Computed values

compound  space group  case  theory  remark  average volume per atom [Å3/atom]  experimental value
Ti3NbC3  Cmcm  -  DFT-HSE06  -  11.5  -
LiCd2ScTe4  I-42m  -  DFT-r2SCAN  -  34.3  -
Zr2Rh  I4/mmm  -  SevenNet-0 (machine-learned potential)  -  19.6  -
C18H12P4  P-1, triclinic  under 3 GPa  HSE06+D3  -  10.6  -
TaNiB  Cmcm, orthorhombic  under 2 GPa  BEEF-vdW  -  11.2  -
anti-CdI2-type dititanium oxide  -  uniaxial strain ε = +1% along [0001]  DFT-r2SCAN  -  12.2  -
ScTiN  P-6m2, hexagonal  under 10 GPa  SCAN+rVV10  -  13.0  -
Sr2ZrNbO6  I4/m  -  SevenNet-0 (machine-learned potential)  -  14.0  -
Co2AlSi  Fm-3m, cubic  spins antiparallel between neighbouring (001) planes  DFT-r2SCAN  -  10.8  -
chlorine  Cmce, orthorhombic  -  DFT (LDA)  doubtful: it relaxed to a cell whose proportions differ from the given one's by over 8%  22.4  volume = 27.89 Å³/atom (55 K, diffraction)
K2ScInO4  P-6m2, hexagonal  biaxial ε∥ = +1%, (0001) plane  DFT-PBEsol  -  14.2  -
W2CoPt2Si4  P3m1, trigonal  -  SevenNet-l3i5 (machine-learned potential)  -  15.9  -
HfTaSeTe3  Pm, monoclinic  -  r2SCAN+rVV10  -  27.5  -
Ta3Os  Pm-3n, cubic  -  DFT-r2SCAN  -  17.0  -
GaSc2N3  Cmcm  Cmcm order with 67% unlike pairs  PET-MAD-S 1.6 (machine-learned potential)  -  12.6  -
MnAl12  Im-3, cubic  uniaxial strain ε = -0.75% along [111]  DFT-PBEsol  -  15.7  -
Bi3O4Cl  P4/mmm, tetragonal  -  DFT-r2SCAN  -  17.5  Bi3O4Cl (C2/c): volume = 18.66 Å³/atom (293 K, diffraction)
A15 tungsten  -  uniaxial strain ε = -2% along [111]  DFT-r2SCAN  -  16.1  unstrained W (Pm-3n): volume = 16.42 Å³/atom (diffraction)
selenium dioxide  Pmc2_1, orthorhombic  under 1 GPa  r2SCAN+D3(BJ)  -  13.5  SeO2 (P42/mbc) at ambient pressure: volume = 14.75 Å³/atom (286 K, diffraction)
Ba2BiTaO6  C2/m  -  DFT-PBEsol  -  15.5  -
Zr4InBi  Cmmm, orthorhombic  biaxial ε∥ = +1%, (100) plane  DFT-PBEsol  -  22.6  -
CuGe2As3  Cc, monoclinic  under 1.5 GPa  MACE-MPA-0 (machine-learned potential)  -  21.9  -
Sn2NbPbO6  P4mm, tetragonal  -  MACE-MPA-0 (machine-learned potential)  -  15.4  -
VFe2Al  Fm-3m  +0.5% biaxial strain in the (001) plane  DFT (LDA)  -  10.9  -
C8H10N2  P2_1/c, monoclinic  under 4 GPa  HSE06+D3(BJ)  -  7.3  C8H10N2 (P21/c) at ambient pressure: volume = 9.35 Å³/atom (295 K, diffraction)
Ti2MoWAg6Al6  Fmmm, orthorhombic  uniaxial strain ε = +1.2% along [010]  DFT-PBEsol  -  16.0  -
cadmium diphosphide  R3m, rhombohedral  -  rev-vdW-DF2  -  21.9  CdP2 (Pna21): volume = 23.07 Å³/atom (diffraction)
C12H4I4Te2S4  P-1, triclinic  -  r2SCAN+D3(BJ)-ATM  -  20.0  -
YNbSe4  C2/c, monoclinic  biaxial ε∥ = +2.25%, (100) plane  MACE-MPA-0 (machine-learned potential)  -  25.7  -
Ti2Au4Cd3  P-3m1, trigonal  -  PET-MAD-S 1.6 (machine-learned potential)  -  18.2  -
SrPtAs2  Cmcm, orthorhombic  -  DFT-PBEsol  -  21.6  -
SO2  Aea2  -  PBEsol+D3  -  14.4  volume = 18.45 Å³/atom (143 K, diffraction)